## YNi2Si2 [I4/mmm], uniaxial [001] strain of -1%
r²SCAN results
computed electronic band gap: 0.0 eV

## cubic perovskite calcium titanium trioxide, at 16 gigapascals
GGA-PBEsol results
mean atomic volume: 11 Å^3/atom
measured: CaTiO3 (Pnma) at ambient pressure: volume 11.18 Å³/atom (298 K, diffraction)